DFT results

orthorhombic ordered Ta$_{0.5}$Nb$_{0.5}$MoAl$_{6}$ (Pmmm, No. 47), -3.6% uniaxial strain along [100] by r2SCAN -> atomic volume 15.1 Å³ per atom
TiTaAl6 (C2/m), -1% biaxial strain in the (001) plane by PET-OMat-S (machine-learned potential) -> atomic volume 15.7 Å³ per atom
monoclinic Al2 Ga1 P3 (Cc, No. 9) by HSE06@PBE -> calculated direct band gap 2.672 eV
VNiF (R3m), -0.75% biaxial strain in the (0001) plane by TPSS -> calculated band-gap energy 0.00 eV
orthorhombic F6 Fe1 Tl1 V1 (Imma, No. 74) by PBE+U -> lattice parameter along the a axis 7.308 Å, unit cell dimension b 7.663 Å, unit-cell edge length c 10.70 Å
monoclinic Li1 Na2 S6 Sc3 (P2/m, No. 10) by PET-MAD-S 1.6 (machine-learned potential) -> atomic volume 18.4 Å³ per atom
hexagonal ordered Ba$_{0.5}$Sr$_{0.5}$MnO$_{3}$ (P$\bar{6}$m2, No. 187), +1.2% uniaxial strain along [1-100] by r2SCAN (remark: not the ground state) -> mean transverse normal strain -0.247 %
monoclinic Ag1 Ge2 Ni1 O6 (C2/c, No. 15) by r2SCAN -> maximum atom-resolved spin moment 1.700 μB
PbHgSe2, sheet by r2SCAN (remark: without LO-TO splitting) -> highest-frequency Γ mode without LO–TO splitting 164 cm⁻¹
rhombohedral Ca2 Cl1 N1 (R$\bar{3}$m, No. 166), -1% uniaxial strain along [0001] by PBEsol -> lowest optical-branch frequency at the BZ center (negative for an imaginary mode) 135.4 cm⁻¹, mean electronic dielectric constant ε$_{∞}$ 4.767
monoclinic Bi1 Sb1 Se1 Te2 (P2/m, No. 10) by PBE+D3 -> formation energy from the elements -0.27 eV atom⁻¹
tetragonal ordered AgCl$_{0.75}$Br$_{0.25}$ (P4/mmm, No. 123) by SevenNet-0 (machine-learned potential) -> formation energy from the elements -0.33 eV atom⁻¹
Mg3PbF8 (Pm-3m) by PBEsol+D3 -> lowest optical-branch frequency at the BZ center (negative for an imaginary mode) -155.3 cm⁻¹
monoclinic As4 Ru1 (P2$_{1}$/c, No. 14) by r2SCAN -> crystal density 7.051 g/cm^3, mean distance to the closest neighbouring atom 2.425 Å, lattice parameter along the a axis 5.050 Å, unit cell dimension b 5.047 Å, unit-cell edge length c 7.514 Å, β (conventional cell) 99.77 deg
1T-HfSe$_{2}$ by LDA -> elastic stiffness constant C$_{44}$ 14.69 GPa, ν (Hill average) 0.194
orthorhombic O2 Si1 (Ima2, No. 46), +2% biaxial strain in the (001) plane, other dimensions held by PBEsol -> calculated direct band gap 5.643 eV; vs expt.: unstrained O2 Si1 (P42/mnm): optical gap = 8.75 eV (single crystal, 290 K, optical absorption threshold)